Computed values

| Compound | Space group | Theory | Remark | Largest atomic moment [μB] | Magnetisation [T] | Size of the spin polarisation at Fermi level [%] | Lead of parallel spins over the best other order [meV per magnetic atom] | experiment |
|---|---|---|---|---|---|---|---|---|
| CaMnGe | Amm2 | DFT (r2SCAN) | the magnetic order is undecided | 3.89 | 0.22 | 2 | -185 | CaMnGe (P4/nmm): ordered moment 3.8 μB (powder, for Mn, neutron diffraction) |